Benchmark for nisbite (NiSb2)

### Volume
| source | value | notes |
|---|---|---|
| CHGNet 0.3.0 (machine-learned potential) | 21.63 Å³/atom | calculated |
| TM | 20.39 Å³/atom | calculated |
| DFT (LDA) | 20.32 Å³/atom | calculated |
| DFT-r2SCAN | 21.13 Å³/atom | calculated |
| PET-OMat-S (machine-learned potential) | 21.48 Å³/atom | calculated |
| revPBE | 22.3 Å³/atom | calculated |
| PET-OMAD-S (machine-learned potential) | 20.67 Å³/atom | calculated |
| PET-MAD-S 1.6 (machine-learned potential) | 21.19 Å³/atom | calculated |
| r2SCAN+rVV10 | 20.86 Å³/atom | calculated |
| MACE-MPA-0 (machine-learned potential) | 21.61 Å³/atom | calculated |
| rev-vdW-DF2 | 22.14 Å³/atom | calculated |
| DFT-PBE | 21.59 Å³/atom | calculated |
| vdW-DF-C09 | 21.03 Å³/atom | calculated |
| DFT-PBEsol | 20.64 Å³/atom | calculated |
| expt. | 19.00 Å³/atom | diffraction |

### Formation energy
| source | value | notes |
|---|---|---|
| DFT (LDA) | -0.147 eV/atom | calculated |
| the RPA on formation and cohesion (on r2SCAN's orbitals) | -0.21 eV/atom | calculated |
| r2SCAN+rVV10 | -0.208 eV/atom | calculated |
| TM | -0.256 eV/atom | calculated |
| SevenNet-l3i5 (machine-learned potential) | -0.213 eV/atom | calculated |
| DFT-r2SCAN | -0.194 eV/atom | calculated |
| MACE-MPA-0 (machine-learned potential) | -0.211 eV/atom | calculated |
| PET-OMat-S (machine-learned potential) | -0.189 eV/atom | calculated |
| DFT-PBEsol | -0.234 eV/atom | calculated |
| DFT-PBE | -0.201 eV/atom | calculated |
| expt. | -74.1 kJ/mol, or -0.256 eV/atom | formation enthalpy, ε |

### Density
| source | value | notes |
|---|---|---|
| r2SCAN+rVV10 | 8.02 g/cm³ | calculated |
| DFT-PBEsol | 8.103 g/cm³ | calculated |
| DFT-r2SCAN | 7.92 g/cm³ | calculated |
| DFT-PBE | 7.748 g/cm³ | calculated |
| expt. | 8 g/cm³ | nisbite, calculated from X-ray cell |
| expt. | 8.01 g/cm³ | marcasite, from X-ray cell |
| expt. | 7.984 g/cm³ | marcasite, 298 K |
| expt. | 7.979 g/cm³ | marcasite, 298 K |